DFT results

Within HSE06+BSE, orthorhombic ordered Mg₀.₆Zn₀.₄O (Immm, #71) (6 GPa) is found to have a refractive index at λ = 589 nm from the Bethe–Salpeter equation of 1.940.
NbNi3 (Pmmn) (+0.8% biaxial strain in the (010) plane) was studied in r2SCAN, where its lattice parameter along the a axis equals 4.248 Å, its b equals 5.035 Å, its c lattice constant equals 4.548 Å, its calculated density equals 9.184 g cm⁻³, its average nearest-neighbor distance equals 2.506 Å and its min. Nb–1NN distance equals 2.522 Å. When NbNi3 (Pmmn) is measured, a = 4.26, b = 5.116, c = 4.565 Å (diffraction, on the paper's own axes).
Within r2SCAN, Ru7Rh (P-6m2) is found to have a mean density of states in a window of roughly ±0.2 eV centred on EF of 0.796 states/eV per atom.
2H-SnS₂ (-2% [11̄00] uniaxial strain) was studied in optPBE-vdW, where its total energy per atom referenced to zero strain equals 3.290 meV per atom and its axial stress under uniaxial loading (tensile positive) equals -2.135 GPa.
Within LDA, tetragonal AlPS₄ (I4̄, #82) (+1.5% equibiaxial strain in (001)) is found to have an atomic volume of 21.0 Å³ per atom. Measurements on unstrained AlPS4 (P222) find a volume of 23.99 Å³/atom (diffraction).
Within AM05, tetragonal strontium copper oxide SrCu₂O₂ (I4₁/amd, #141) (+1.5% equibiaxial strain in (001)) is found to have a theoretical Eg^dir of 1.815 eV. Experiment gives unstrained SrCu2O2 (tetragonal, I41/amd) a band gap of 3.3 eV (direct).
Within optB88-vdW, cubic scandium zirconium oxide Sc₂Zr₂O₇ (Fd3̄m, #227) (remark: doubtful: it includes the strain energy of another functional's geometry) is found to have an E_f of -3.41 eV atom⁻¹.
Within r2SCAN, tetragonal AlKF₂Cl₂ (P4/mmm, #123) (remark: without LO-TO splitting) is found to have a highest phonon wavenumber at q = 0 (without LO–TO splitting) of 555 1/cm.
Within PBEsol, tetragonal titanium selenide TiSe₂ (P4₂/mnm, #136) is found to have a mean density of states in a window of roughly ±0.2 eV centred on EF of 0.216 states/eV per atom.
orthorhombic cesium silver chloride CsAg₂Cl₃ (Immm, #71) was studied in WC, where its atomic volume equals 27.2 Å³ per atom.
Within r2SCAN+D3(BJ), InGa3Te3Se (P3m1) (+1.5% biaxial strain in the (0001) plane) is found to have a total energy per atom referenced to zero strain of 3.829 meV per atom and an average in-plane stress (tensile positive) of 1.317 GPa.
Within PBEsol, tetragonal intermetallic LaY₂Au₂Zn (I4mm, #107) is found to have a mean density of states in a window of roughly ±0.4 eV centred on EF of 0.783 states/eV per atom and a mixing energy relative to Y₃Au₂Zn and La₃Au₂Zn in the P4/mmm structure of 16.36 meV per atom.
tetragonal ZnAg₂SiTe₄ (I4̄2m, #121) was studied in r2SCAN, where its calculated density equals 5.678 g cm⁻³, its average nearest-neighbor distance equals 2.622 Å, its lattice parameter along the a axis equals 6.085 Å, its c lattice constant equals 12.95 Å and its average nearest-neighbor distance around Ag (CN = 4) equals 2.766 Å.
tetragonal lithium zinc indium selenide LiZn₂InSe₄ (I4̄2m, #121) was studied in HSE06 (remark: without LO-TO splitting), where its highest phonon wavenumber at q = 0 (without LO–TO splitting) equals 368 1/cm.
Within r2SCAN, cubic intermetallic ZrCu₂Ga (Fm3̄m, #225) (-0.75% [111] uniaxial strain) is found to have a lattice parameter along the a axis of 6.174 Å, a calculated density of 8.129 g cm⁻³, an average nearest-neighbor distance of 2.650 Å, a min. Zr–1NN distance of 2.669 Å, a maximum first-shell bond length around zirconium of 2.675 Å and an average lateral strain of 0.234 %.
Within PBEsol, TaPt (Cmcm) is found to have an energy relative to the P4/mmm phase of 100.4 meV per atom, a Poisson's ratio (Voigt–Reuss–Hill average) of 0.390, a longitudinal sound speed in the polycrystalline material of 4.210 km/s, an aggregate shear-wave velocity VS of 1.786 km/s and a Debye characteristic temperature from elastic data of 237.1 K.